Calculated properties

r2SCAN+D3(BJ) gives ReNb$_2$TaS$_8$ (#10) a density of 5.866 g/cm³, a mean distance to the nearest neighbour of 2.439 Å, a lattice constant a of 5.729 Å, a lattice constant b of 3.311 Å, a lattice constant c of 12.23 Å and a β of the conventional cell of 98.82 °.

DFT-PBE gives HfGeO4 (P-421m) a density of 7.769 g/cm³, a mean distance to the nearest neighbour of 1.953 Å, a lattice constant a of 4.668 Å, a lattice constant c of 6.181 Å and a mean distance from the Ge site to its 6 nearest neighbours of 1.945 Å.

DFT-r2SCAN predicts that HfTiVN3 (P-3m1) (P-3m1 order with 33% unlike pairs) has a density of 8.881 g/cm³, a mean distance to the nearest neighbour of 2.136 Å, a lattice constant a of 3.064 Å and a lattice constant c of 14.69 Å.

DFT-PBE gives Mg2TiGeS6 (R3) a density of 3.066 g/cm³, a mean distance to the nearest neighbour of 2.423 Å, a lattice constant a of 6.270 Å, a lattice constant c of 17.25 Å and a mean distance from the S site to its 4 nearest neighbours of 2.525 Å.

DFT-PBEsol predicts that Pt$_2$Si$_3$ (#194) has a density of 9.972 g/cm³, a mean distance to the nearest neighbour of 2.456 Å, a lattice constant a of 3.903 Å, a lattice constant c of 11.97 Å and a mean distance from the Si site to its first shell of neighbours of 2.711 Å. Experimentally, Pt2Si3 (P63/mmc) has a = 3.841, c = 11.924 Å (film, X-ray diffraction).

rev-vdW-DF2 predicts that TiZrSe4 (P-3m1) has a density of 5.442 g/cm³, a mean distance to the nearest neighbour of 2.629 Å, a lattice constant a of 3.649 Å, a lattice constant c of 24.07 Å and a mean distance from the Ti site to its 6 nearest neighbours of 2.583 Å.

PBE+D3(BJ) gives boron phosphide (#187) (initially WC-type) a density of 3.458 g/cm³, a mean distance to the nearest neighbour of 2.159 Å, a lattice constant a of 2.982 Å, a lattice constant c of 2.605 Å and a shortest distance from B to another atom of 2.159 Å. Measurements on BP (F-43m) find a density of 2.9 g/cm³.

DFT-PBEsol gives SiPb (#194) a density of 8.048 g/cm³, a mean distance to the nearest neighbour of 2.912 Å, a lattice constant a of 3.886 Å, a lattice constant c of 7.423 Å and a mean distance from the Pb site to its 6 nearest neighbours of 2.912 Å.

DFT-PBE predicts that ZnTe (F-43m) has a density of 5.430 g/cm³, a mean distance to the nearest neighbour of 2.676 Å, a lattice constant a of 6.180 Å and a mean distance from the Zn site to its 4 nearest neighbours of 2.676 Å. Experiment gives ZnTe (F-43m) a density of 5.636 g/cm³ (zincblende) and a = 6.088 Å.

DFT-PBEsol gives AgCo$_2$Li$_3$O$_6$ (#12) a density of 5.178 g/cm³, a mean distance to the nearest neighbour of 1.911 Å, a lattice constant a of 14.24 Å, a lattice constant b of 2.810 Å, a lattice constant c of 5.565 Å and a β of the conventional cell of 99.48 °.

DFT-PBE gives GaTlSeTe (#5) a density of 6.385 g/cm³, a mean distance to the nearest neighbour of 2.737 Å, a lattice constant a of 10.72 Å, a lattice constant b of 8.434 Å, a lattice constant c of 6.953 Å and a β of the conventional cell of 127.3 °.

DFT-PBEsol gives SnCo$_4$Ge (#187) a density of 9.636 g/cm³, a mean distance to the nearest neighbour of 2.392 Å, a lattice constant a of 4.103 Å, a lattice constant c of 5.048 Å and a mean distance from the Sn site to its 11 nearest neighbours of 2.580 Å.